Computed values

* CrMn3Li3O8 (#12): hybrid DFT (HSE06) calculated E_g 2.0 eV
* Fe7Y3B2 (#194): DFT (r2SCAN) calculated E_g 0.0 eV
* PdAg3Br2Cl6 (#12): hybrid DFT (HSE06) calculated E_g 0.0 eV
* cubic double perovskite InSr2SbO6: hybrid DFT (HSE06) calculated E_g 3.2 eV; vs measured: InSr2SbO6 (P21/c): optical gap = 4.0 eV (roughly, leaving aside a weak absorption at lower energies, at room temperature, by diffuse reflectance, on a powder)
* MnAgK2Br6 (#14): r2SCAN+U+rVV10 calculated E_g 0.0 eV
* CdBr2 (#166): r2SCAN+rVV10 calculated E_g 3.5 eV
* GaCuBaP2 (#12): hybrid DFT (HSE06) calculated E_g 0.5 eV
* Al11PtMg17 (#8): DFT (r2SCAN) calculated E_g 0.0 eV